Simulation summary

orthorhombic silicon diphosphide (space group Pnma, No. 62) (start: r²SCAN) was studied in G₀W₀@r2SCAN, where its smallest direct energy gap from single-shot GW with r²SCAN orbitals and eigenvalues equals 2.41 eV and its lowest direct bandgap relative to the fundamental bandgap (one-shot GW from r2SCAN) equals 0.00 eV. When SiP2 (Pnma) is measured, the smallest direct gap is 2.26 eV (orthorhombic layered, polarisation-resolved reflectance contrast).
Within G₀W₀@r2SCAN, LuTaO4 (space group I41/a) (start: r²SCAN) is found to have a smallest direct energy gap from single-shot GW with r²SCAN orbitals and eigenvalues of 6.68 eV and a lowest direct bandgap relative to the fundamental bandgap (one-shot GW from r2SCAN) of 0.10 eV.
Rb4CdAs2 (space group R-3m) was studied in G₀W₀@r2SCAN, where its smallest direct energy gap from single-shot GW with r²SCAN orbitals and eigenvalues equals 1.73 eV and its lowest direct bandgap relative to the fundamental bandgap (one-shot GW from r2SCAN) equals 0.13 eV.
Na<sub>6</sub>O<sub>9</sub>S<sub>2</sub> (space group Fm-3m, No. 225) (start: r²SCAN) was studied in G₀W₀@r2SCAN, where its smallest direct energy gap from single-shot GW with r²SCAN orbitals and eigenvalues equals 6.39 eV and its lowest direct bandgap relative to the fundamental bandgap (one-shot GW from r2SCAN) equals 0.02 eV.
Within G₀W₀@r2SCAN, K<sub>2</sub>PtS<sub>2</sub> (space group Immm, No. 71) is found to have a smallest direct energy gap from single-shot GW with r²SCAN orbitals and eigenvalues of 3.40 eV and a lowest direct bandgap relative to the fundamental bandgap (one-shot GW from r2SCAN) of 0.63 eV.
SrLu<sub>2</sub>O<sub>4</sub> (strontium lutetium oxide) (space group Cmcm, No. 63) (start: r²SCAN) was studied in G₀W₀@r2SCAN, where its smallest direct energy gap from single-shot GW with r²SCAN orbitals and eigenvalues equals 5.43 eV and its lowest direct bandgap relative to the fundamental bandgap (one-shot GW from r2SCAN) equals 0.14 eV.
Ta3SI7 (space group Cm) (start: r²SCAN) was studied in G₀W₀@r2SCAN, where its smallest direct energy gap from single-shot GW with r²SCAN orbitals and eigenvalues equals 1.34 eV and its lowest direct bandgap relative to the fundamental bandgap (one-shot GW from r2SCAN) equals 0.10 eV.
Within G₀W₀@r2SCAN, Au<sub>2</sub>Cs<sub>3</sub>N<sub>3</sub> (space group C2/m, No. 12) (start: r²SCAN) is found to have a smallest direct energy gap from single-shot GW with r²SCAN orbitals and eigenvalues of 3.77 eV and a lowest direct bandgap relative to the fundamental bandgap (one-shot GW from r2SCAN) of 0.56 eV.
Within G₀W₀@r2SCAN, LaP<sub>3</sub>Zn<sub>3</sub> (space group P6<sub>3</sub>/mmc, No. 194) is found to have a smallest direct energy gap from single-shot GW with r²SCAN orbitals and eigenvalues of 1.59 eV and a lowest direct bandgap relative to the fundamental bandgap (one-shot GW from r2SCAN) of 1.06 eV.
Mg4ZnO5 (space group C2/m) was studied in G₀W₀@r2SCAN, where its smallest direct energy gap from single-shot GW with r²SCAN orbitals and eigenvalues equals 7.01 eV and its lowest direct bandgap relative to the fundamental bandgap (one-shot GW from r2SCAN) equals 0.53 eV.
Within G₀W₀@r2SCAN, CsScSe2 (space group R-3m) is found to have a smallest direct energy gap from single-shot GW with r²SCAN orbitals and eigenvalues of 3.61 eV and a lowest direct bandgap relative to the fundamental bandgap (one-shot GW from r2SCAN) of 0.76 eV.
Within G₀W₀@r2SCAN, RuPS (space group P21/c) (start: r²SCAN) is found to have a smallest direct energy gap from single-shot GW with r²SCAN orbitals and eigenvalues of 1.87 eV and a lowest direct bandgap relative to the fundamental bandgap (one-shot GW from r2SCAN) of 0.11 eV.
Within G₀W₀@r2SCAN, BaBr<sub>3</sub>Cs (space group Cmcm, No. 63) (start: r²SCAN) is found to have a smallest direct energy gap from single-shot GW with r²SCAN orbitals and eigenvalues of 7.27 eV and a lowest direct bandgap relative to the fundamental bandgap (one-shot GW from r2SCAN) of 0.00 eV.
KSrCl3 (space group R-3) was studied in G₀W₀@r2SCAN, where its smallest direct energy gap from single-shot GW with r²SCAN orbitals and eigenvalues equals 8.65 eV and its lowest direct bandgap relative to the fundamental bandgap (one-shot GW from r2SCAN) equals 0.00 eV.
rhombohedral lanthanum aluminate (space group R-3c, No. 167) was studied in G₀W₀@r2SCAN, where its smallest direct energy gap from single-shot GW with r²SCAN orbitals and eigenvalues equals 6.14 eV and its lowest direct bandgap relative to the fundamental bandgap (one-shot GW from r2SCAN) equals 0.11 eV. When it is measured, the band gap is 5.6 eV (single crystal, optical measurement).
Li2MgSiO4 (space group I-42m) (start: r²SCAN) was studied in G₀W₀@r2SCAN, where its smallest direct energy gap from single-shot GW with r²SCAN orbitals and eigenvalues equals 8.72 eV and its lowest direct bandgap relative to the fundamental bandgap (one-shot GW from r2SCAN) equals 0.41 eV.